Computed values

Calculations on Cu2CdO4 in I41/a with LDA yield an energy relative to the I41/amd structure of -106.0 meV/atom.
Calculations on NaYbSe2 in R-3m with PBEsol yield a volume of 24.1 Å³/atom. Experimentally, NaYbSe2 (R-3m) has a volume of 24.67 Å³/atom (298 K, diffraction).